Calculated properties

- monoclinic MoWS2Se2 (Pm, #6), V_S⁰ (site 2 of 4), 24-atom simulation cell: rVV10 computed widest gap near the Fermi level 0.427 eV, computed gap between filled and empty levels 0.427 eV [measured: MoWS2Se2 (alloy, P63/mmc): optical gap 1.74 eV (nanostructure, UV-Vis absorbance)]
- orthorhombic GeSi5 (Cmc21, #36): mBJ computed widest gap near the Fermi level 1.101 eV, computed gap between filled and empty levels 1.101 eV